DFT results

Crystal, Symmetry, System, Functional, Remark, Result, observed
CaY4N4, R3m, -, r2SCAN, -, formation energy per atom -1.7 eV/atom, -
MgBeS2, Pna2_1, (210) surface, r2SCAN, -, surface energy σ 0.6 J m⁻², -
SbAs3O6, P2_1, -, r²SCAN+rVV10, -, crystal density 4.68 g/cc; E_compound − E_competing phases 2 meV/atom; cohesive energy per atom 4.25 eV/atom, -
Sr24MoSi7O7N, P1, -, r²SCAN+rVV10, -, largest atomic magnetic moment 4.00 Bohr magnetons; μ0M 0.00 T; energy change from FM to the most stable non-FM ordering -72 meV per magnetic atom, -
half-Heusler YPdSb, F-43m, -, r²SCAN+rVV10, -, crystal density 7.50 g/cc; E_compound − E_competing phases -130 meV/atom; cohesive energy per atom 5.10 eV/atom, -
Li2Ba2Sr2Sc2HfO8Te2, I4/mmm, -, HSE06, -, calculated direct band gap 3.48 eV; calculated band-gap energy (incl. SOC) 2.99 eV, -
PbB2O4 (lead metaborate), P2/c, neutral O vacancy, r2SCAN, -, net moment change per monovacancy (ΔM_vac) 0.00 Bohr magnetons, -
Co2TeO6, P-31m, -, r²SCAN+U, -, surface V_O formation energy 0.22 eV, -
Zr2Cu3, I4/mmm, -, r2SCAN, -, formation energy per atom -0.1 eV/atom, -
Ti8MoC6Sb2, Cm, He interstitial, PBEsol, -, He–host binding energy for a single guest atom -1.16 eV; ΔV on adding one He atom 3.9 Å3; change in total cell magnetisation on addition of one helium atom 0.00 Bohr magnetons, -
brannerite-type zinc metavanadate, C2/m, (201) surface, r2SCAN, -, surface energy σ 0.5 J m⁻², -
AlSiNTe2, P3m1, (10-13) surface, r²SCAN+rVV10, perhaps lowered by a distortion, surface energy σ 0.3 J m⁻², -
Ba31CaTi7SiN32, P1, -, r²SCANh, -, formation energy per atom -1.0 eV/atom, -
KBa3Sr4Ir4Ta4O24, P-42m, -, r2SCAN, -, G 89 GPa; Young's modulus (Y) 233 GPa, -
Ca3BiI3, P63/mmc, -, r²SCAN+rVV10, -, atomic volume 38 A^3/atom, -
brannerite-type MgV2O6, C2/m, -, r2SCAN, -, formation energy per atom -2.7 eV/atom, formation enthalpy = -526.19 kcal/mol (298 K)
BiFeO3 (bismuth iron oxide), Pcca, (001) surface, r²SCAN+U, -, surface energy σ 0.7 J m⁻², -
MnO2 (manganese(IV) oxide), Pa-3, -, r2SCAN, -, G 165 GPa; Young's modulus (Y) 412 GPa, -
TaW2C2N, Amm2, spin-paired calculation, r2SCAN, -, crystal density 15.39 g/cc; cohesive energy per atom 7.85 eV/atom; density of states at the Fermi level 0.109 per eV per atom, -
Hf2Al4Si2C7, R-3m, -, r2SCAN, -, atomic volume 11 A^3/atom, -
Be2SnGe2As2Te, P-4m2, -, r2SCAN, -, atomic volume 23 A^3/atom, -
Zr6AlC4, Cmcm, -, r2SCAN, the magnetic order is undecided, magnetic moment 0.0 Bohr magnetons per atom, -
Pt2Ge, I4/mmm, -, r2SCAN, -, formation energy per atom -0.3 eV/atom, -
rock salt scandium(III) nitride, -, -, r2SCAN, -, crystal density 4.30 g/cc; cohesive energy per atom 6.58 eV/atom, "density = 4.21 g/cm³ (cubic, theoretical density), cohesive energy = 6.7 eV per atom (rock-salt)"
GaSe2, P-1, -, G₀W₀@r²SCAN (with r²SCAN's spin-orbit coupling added), -, "calculated min. direct gap (G0W0, incl. SOC) 1.82 eV; smallest vertical gap minus band gap by single-shot GW including spin-orbit effects 0.00 eV", -
cation-ordered orthorhombic zinc titanium nitride, -, -, RPBE, -, E_ads(N) from RPBE 0.93 eV, -
cubic antiperovskite Ni3ZnN, -, "(110) surface, spin-paired calculation", PBEsol, -, surface energy σ 2.0 J m⁻², -
La3BiO7, Cmcm, -, r2SCAN, -, magnetic moment 0.0 Bohr magnetons per atom, -
beta-cobalt metal, -, spin-paired calculation, r2SCAN, -, atomic volume 10 A^3/atom, Co (Fm-3m): volume = 11.13 Å³/atom (diffraction)
La22GdThO32Cl8, P4mm, -, r2SCAN, -, crystal density 5.64 g/cc; E_compound − E_competing phases 63 meV/atom; cohesive energy per atom 6.65 eV/atom, -
BaAl2HfO6, P-1, -, r2SCAN, -, atomic volume 14 A^3/atom, -
ZnGa2SiN4, Pmn2_1, C substitutional on N, "the study of a defect (r²SCAN, against HSE06's band edges)", -, ΔHf of the defect at EF = E_VBM + Eg/2 in its most favorable growth limit 2.07 eV, -